{"compound": "NaBaP3O9", "space_group": "P2_12_12_1, no. 19", "method": "HSE06+D3", "volume [Å³/atom]": 14, "lab value": "volume 14.02 Å³/atom (diffraction)"}
{"compound": "bcc vanadium metal", "method": "MS2", "elastic stiffness coefficient c33 [GPa]": 270, "elastic stiffness coefficient c44 [GPa]": 3.0, "elastic stiffness coefficient c66 [GPa]": 3.0, "lab value": "C44 42.5 GPa (single crystal, 293 K, ultrasonic)"}
{"compound": "magnesiochromite (magnesium chromite)", "method": "r²SCAN+D4", "spin magnetic moment of Cr [μB]": 2.44, "lab value": "ordered moment 2.63 μB (for Cr, 4.2 K)"}
{"compound": "trichromium dicarbide", "space_group": "Pnma, no. 62", "method": "DFT-r2SCAN", "volume [Å³/atom]": 9, "lab value": "volume 8.98 Å³/atom (diffraction)"}
{"compound": "cadmium monoantimonide", "space_group": "Pbca, no. 61", "method": "r²SCAN0", "computed lowest direct bandgap [eV]": 1.54}
{"compound": "PrCOB", "space_group": "Cm, no. 8", "method": "r²SCANh", "remark": "of the electrons alone, at long wavelengths", "optical refractive index": 1.71, "birefringence δ": 0.0300}
{"compound": "cubic Laves phase ScCo2", "method": "DFT-PBEsol", "ΔH_f [eV per atom]": -0.4, "lab value": "formation enthalpy -97.49 kJ/mol (powder, direct synthesis calorimetry)"}
{"compound": "scheelite-type barium tungsten oxide", "space_group": "I4_1/a, no. 88", "method": "r²SCAN0", "a [angstrom]": 5.628, "c-axis lattice parameter [angstrom]": 12.608, "lab value": "a = 5.63, c = 12.73 Å (H0_4 type)"}
{"compound": "ε-Cu3Sn", "space_group": "Cmcm", "method": "PET-MAD (a learned potential that was trained on r²SCAN), at its own relaxed structure and not DFT's", "volume [Å³/atom]": 14, "lab value": "volume 14.27 Å³/atom (293 K, diffraction)"}
{"compound": "iodine(I) chloride", "space_group": "P2_1/c, no. 14", "method": "DFT-PBEsol", "a [angstrom]": 12.364, "length of lattice vector b [angstrom]": 4.329, "c-axis lattice parameter [angstrom]": 11.706, "lattice parameter β [degrees]": 114.08}
{"compound": "tetragonal CsAuI3 perovskite", "space_group": "I4/mmm, no. 139", "system": "r2SCAN+rVV10 optimized structure", "method": "r²SCAN0", "computed energy band gap [eV]": 1.3, "lab value": "band gap 1.31 eV (mixed-valence double perovskite, direct)"}
{"compound": "Ba5(BO3)3F", "space_group": "Pnma, no. 62", "method": "SCAN", "computed lowest direct bandgap [eV]": 4.59, "lab value": "optical gap 5.3 eV (orthorhombic, Sr5(BO3)3F type, single crystal, 300 K, optical absorption)"}